DFT results

formula & space group & case & theory & remark & net magnetization [μB per atom] & expt. \\
\hline
Gd2 O1 Te2 & P2_1/c, monoclinic & - & PBE+U & - & 0.00 & - \\
MoReTe4 & P-6m2 & - & rev-vdW-DF2 & - & 0.06 & - \\
Co1 Lu2 Mn1 O6 & P2_1/c, monoclinic & - & r2SCAN meta-GGA & - & 0.60 & saturation moment per atom = 0.6 μB (monoclinic double perovskite, ceramic, in a saturating field, 0.5 K, pulsed-field extraction magnetometry) \\
L10 NiFe & P4/mmm & - & r2SCAN meta-GGA & - & 1.73 & Fe0.5Ni0.5 (alloy, Fm-3m): saturation moment per atom = 1.65 μB (magnetisation) \\
Fe1 Pt1 Sr1 & Imma, orthorhombic & uniaxially strained by +2.4% along [100], zero transverse strain & DFT (PBE) & - & 0.91 & - \\
AlB2-type chromium diboride & - & pressurized to 8 GPa & RPBE & - & 0.47 & - \\
Sr2HfMnO6 & P4/mmm & -1% uniaxial strain along [001] & DFT (PBE) & not the ground state & 0.30 & - \\
Cr1 Cu1 O1 S1 & Pm, monoclinic & shear strain of +1.2% between the [010] and [100] directions & DFT (PBE) & - & 0.00 & - \\
Au1 Mn3 Zn2 & Cmmm, orthorhombic & - & r²SCAN+rVV10 & - & 1.87 & - \\
Ni3ZnMn4O12 & R-3 & - & PBE+U & - & 0.30 & - \\
HfV2O6 & C222 & spins ferromagnetic & DFT-LDA & - & 0.21 & - \\
Al2 La1 O6 Ti1 & I-42m, tetragonal & same cell size and shape as LaYAl2O6 & DFT (PBE) & - & 0.10 & - \\
cubic perovskite calcium ruthenium trioxide & - & - & DFT (PBE) & - & 0.40 & - \\
Mn3 N1 Pd1 & P-4m2, tetragonal & same cell size and shape as Mn3AgN & DFT (PBE) & - & 0.00 & - \\
TiVCu3Cd3 & P4mm & on the lattice of TiVCu3In3 & DFT (PBEsol) & - & 0.10 & - \\
Mn3 Sn2 V3 & Pm, monoclinic & - & SCAN & doubtful & 0.80 & - \\